| Formula | Symmetry | Case | Theory | Remark | Result | experiment |
|---|---|---|---|---|---|---|
| Sn4Rh3 | - | slab model of the (100) surface, about 12 Å thick, with Co for the outermost Rh | WC | - | vacuum work function 3.83 eV | - |
| Al5Ni2Co2Ru | Amm2 | (010) facet, 8.0 Å film | r2SCAN | doubtful | vacuum work function 4.83 eV | - |
| HfSiC2 | P-4m2 | point defect Sb_{Si}, 1 in 8 | rev-vdW-DF2 | doubtful: it includes the strain energy of another functional's geometry | ΔE_sub 2.54 eV | - |
| NbZrCGe | P-3m1 | point defect Ge_{Nb}^{×}, 32-atom cell | PBEsol | - | near-Fermi-level density of states (DOS, window half-width ≈ 0.4 eV) 0.402 states/eV per atom | - |
| SbSeCl | P2_1/m | - | HSE06+D3(BJ) | - | calculated smallest valence-to-conduction band gap at the same k-point 1.659 eV; hole effective mass mh* harmonically averaged over directions 0.827 m_0 | - |
| InNi4Gd | F-43m | - | PBEsol | - | net magnetic moment μ 1.16 Bohr magnetons per atom | saturation moment per atom 1.15 μB (powder, 2 K, SQUID magnetometry) |
| SnCdPSb | I2_12_12_1 | point defect Si_{Sn}, 1 in 8 | HSE06 | - | calculated width of the largest electronic gap close to EF 0.465 eV; calculated gap between the highest occupied and lowest unoccupied levels 0.465 eV | - |
| KNaEuNbO5 | P4/nmm | (100) surface, 11.3 Å film | PBEsol | - | average nearest-neighbor distance 2.080 angstrom; vertical distance between the film's topmost and bottommost nuclei 12.04 angstrom; shortest interatomic distance 1.820 angstrom | - |
| TiAl3-type InPd3 | - | point defect Sb_{Pd} (site 2 of 2), 4.17% Sb | PBEsol | doubtful: the average over energy may be far from the value at the Fermi level itself, and can even change the other way | near-Fermi-level density of states (DOS, window half-width ≈ 0.4 eV) 0.480 states/eV per atom | - |
| NbTaHf2C4 | I4/mmm | point defect Cl_{C} (next to 4 Hf, 1 Nb and 1 Ta), 1 in 16 | rev-vdW-DF2 | doubtful: it includes the strain energy of another functional's geometry | ΔE_sub 1.84 eV | - |
| Au2PtY | I-4m2 | point defect V_{Pt}^{×}, 36-atom cell | r2SCAN | - | near-Fermi-level density of states (DOS, window half-width ≈ 0.4 eV) 0.348 states/eV per atom | - |
| RuNb8 | - | slab model of the (101) surface, about 9 Å thick ({310} on the underlying cubic axes), with Ta for the outermost Nb | vdW-DF3-opt1 | - | vacuum work function 4.02 eV | - |
| CuLi5O4 | C2/m | - | HSEsol | - | calculated VBM–CBM gap 2.70 eV | - |
| Hf2S3 | R-3 | (11-20) facet, 6.1 Å film | r2SCAN | - | surface formation energy 0.94 J/m^2 | - |
| calcium iridate (CaIrO3) | Cmcm | (110) facet, 6.0 Å film | r2SCAN | - | near-Fermi-level density of states (DOS, window half-width ≈ 0.2 eV) 0.331 states/eV per atom; spin polarisation near the Fermi level 10.51 % | - |
| CuScSe2 | C2/m | (100) facet, 12.5 Å film | HSE06 | - | calculated smallest valence-to-conduction band gap at the same k-point 1.612 eV | - |
| indium(I) selenide (In2Se) | C2/m | point defect Cd_{In} (next to 4 In and 2 Se), 1 in 16 | HSE03 | - | near-Fermi-level density of states (DOS, window half-width ≈ 0.4 eV) 0.197 states/eV per atom | - |
| cesium dibromoiodide (CsIBr2) | R-3m | - | PBEsol | - | calculated smallest valence-to-conduction band gap at the same k-point 2.131 eV | - |
| Ti2ScKO6 | C2/c | (001) facet, 5.9 Å film | PBEsol | - | calculated VBM–CBM gap 3.56 eV | - |
| ZrAgCsF6 | P312 | point defect O_{i}^{×}, 27-atom cell | HSE06 | - | calculated width of the largest electronic gap close to EF 2.572 eV; calculated gap between the highest occupied and lowest unoccupied levels 2.292 eV; M_tot per cell 2 Bohr magnetons; largest on-site spin moment 1.096 Bohr magnetons | - |
| GaIn3Se4 | P-1 | point defect Cd_{In} (site 3 of 3), 1 in 12 | SCAN+rVV10 | doubtful: the moment doesn't fit the electron count, so bands are partly filled on this k-mesh | M_tot per cell 0.556 Bohr magnetons; largest on-site spin moment 0.037 Bohr magnetons | - |
| BaZrO3 | I4/mcm | - | rigid-ion Morse (force field) | doubtful | vL (polycrystal) 7.170 km/s; transverse sound velocity vt of the polycrystalline aggregate 4.096 km/s; ΘD (elastic) 552.2 K | BaZrO3 (Pm-3m): Debye temperature 544 K (from elastic constants, ultrasonic pulse echo) |
| tripotassium vanadate (K3VO4) | I-42m | (100) facet, 11.1 Å film | BLYP | - | VBM depth below vacuum 3.97 eV | - |
| AlCo2Si | P2_1 | - | HSE06 | - | near-Fermi-level density of states (DOS, window half-width ≈ 0.4 eV) 0.194 states/eV per atom; spin polarisation near the Fermi level -30.07 %; largest on-site spin moment 0.821 Bohr magnetons | - |